Calculated properties

crystal & symmetry & case & theory & remark & result & measured \\
\hline
rock salt sodium bromide & No. 225 & - & PET-MAD-S 1.6 (machine-learned potential) & - & cell volume per atom 26.3 A^3/atom & volume = 26.64 Å³/atom (diffraction) \\
α-quartz germania & No. 152 & under uniaxial strain of +0.75% in the [11$\bar{2}$0] direction & DFT (PBE) & - & elastic strain energy 0.102 meV per atom; axial stress under uniaxial loading (tensile positive) 0.374 GPa & - \\
TiCoNi$_{3}$Si$_{10}$ & No. 160 & - & PET-OMat-S (machine-learned potential) & - & lowest optical phonon frequency at Γ (imaginary shown as negative) 65.66 cm^-1 & - \\
lithium disilicate (Li$_{2}$Si$_{2}$O$_{5}$) & No. 37 & - & r2SCAN meta-GGA & doubtful: it includes the strain energy of another functional's geometry & ΔE$_{f}$ -2.88 eV per atom & formation enthalpy = -602.5 kcal/mol, or -2.903 eV/atom (298 K, crystalline, from the elements) \\
Ni3Sn2Bi2 & Cm & -2% biaxial strain in the (010) plane & DFT (PBEsol) & doubtful: the k-mesh, or the interpolation on it, may be too coarse & density of states within about 0.2 eV of the Fermi energy 0.426 states/eV per atom & - \\
ordered Hf$_{0.25}$Ti$_{0.75}$O$_{2}$ & No. 8 & under biaxial strain of +2.4% in the (001) plane & DFT (PBEsol) & - & calculated electronic band gap 1.91 eV & - \\
In$_{2}$AlAsSb$_{2}$ & No. 44 & (001)-plane biaxial strain: -4.5%, cell clamped out of plane & DFT (PBE) & - & elastic strain energy 45.05 meV per atom; average in-plane stress (tensile positive) -5.564 GPa & - \\
ZrMo$_{3}$N$_{4}$ & No. 164 & - & DFT (PBEsol) & - & mass density 8.802 g/cm^3; avg. NN distance r$_{NN}$ 2.168 angstrom; lattice parameter a 2.877 angstrom; lattice parameter c 11.46 angstrom; Zr-site bond length averaged over the 6 nearest neighbours 2.287 angstrom & - \\
Ba$_{2}$BiSbO$_{6}$ & No. 148 & under biaxial strain of -0.8% in the (10$\bar{1}$0) plane & DFT (PBEsol) & - & lattice parameter c 14.51 angstrom; mass density 7.546 g/cm^3; avg. NN distance r$_{NN}$ 2.172 angstrom; shortest bond length from Bi to its first coordination sphere 2.304 angstrom; longest Bi–X distance (X = first-shell neighbor) 2.312 angstrom; out-of-plane strain normal to (10$\bar{1}$0) 0.856 % & unstrained Ba2BiSbO6 (R-3): a = 6.059, c = 14.781 Å (diffraction) \\
Ta$_{5}$MoC$_{6}$ & No. 12 & +1.8% shear, axes [010] and [001] & SevenNet-0 (machine-learned potential) & - & elastic strain energy 1.254 meV per atom; τ$_{shear}$ 2.020 GPa & - \\
PdNiGe2 & Pmn21 & -1.2% uniaxial strain along [010] & DFT (PBEsol) & - & calculated electronic band gap 0.00 eV & - \\
AgMnTaO$_{4}$ & No. 95 & - & PBE+U & - & magnetization M 0.00 μB/atom & - \\